crystal & symmetry & system & functional & remark & result & experiment \\
\hline
SnSeTe & - & isolated sheet, parallel bilayer, Te-on-Te stacking & PBE+D3(BJ) & doubtful & work function φ 5.34 eV & - \\
tetragonal ordered CsSn$_{0.5}$Ge$_{0.5}$Br$_3$ & No. 123 & 1/1 superlattice & LAK & - & theoretical bandgap energy 0.33 eV & CsSn0.5Ge0.5Br3 (alloy, Pm-3m): band gap 1.9 eV (diffuse reflectance) \\
cubic perovskite MgRbF$_3$ & - & - & DFT (PBE) & - & E$_f$ -3.25 eV/atom & - \\
CuNbO3 & R-3c & - & MACE-MPA-0 (machine-learned potential) & - & E$_f$ -1.95 eV/atom & - \\
NaCl-type mercury oxide & - & - & DFT (PBE) & - & theoretical bandgap energy 0.00 eV & HgO (Pnma): band gap 1.9 eV (powder) \\
Bi2Se3 & - & sheet, two layers, parallel, Se over a deeper Se & DFT-LDA & - & ionisation energy 5.68 eV & - \\
trigonal ordered In$_{0.5}$Ga$_{0.5}$P$_{0.5}$As$_{0.5}$ & No. 156 & - & GFN1-xTB (tight binding) & - & volume per atom 24.6 Å3/atom & - \\
tetragonal AgPb & No. 123 & 1/1 superlattice & DFT-LDA & - & E$_f$ 0.11 eV/atom & - \\
tetragonal LaGdPt$_2$Bi$_2$ & No. 115 & 1/1 superlattice & DFT (PBE) & - & volume per atom 27.2 Å3/atom & - \\
MoSeTe & - & isolated sheet, bilayer, 0° twist, Te at the hollow site & rev-vdW-DF2 & doubtful & ionisation energy 5.75 eV & - \\
WSeTe & - & isolated sheet, bilayer, one layer rotated by 180°, Se at the hollow site & rVV10 & - & bilayer E$_{bind}$ per unit area 0.402 J/m² & - \\
orthorhombic ordered Al$_{0.5}$Ga$_{0.5}$P$_{0.5}$As$_{0.5}$ & No. 25 & 3/3 superlattice & DFT (PBEsol) & - & Al–neighbour distance averaged over the 4 closest atoms 2.411 Å & - \\